PBE+D3(BJ) predicts that W3MoS6Se2 [Imm2] (-1% biaxial strain in the (010) plane) has a mean atomic volume of 17.7 A^3/atom.

PW91 gives bcc Au a mean atomic volume of 18.3 A^3/atom. In experiments on Au (Fm-3m), the volume is 16.96 Å³/atom (diffraction).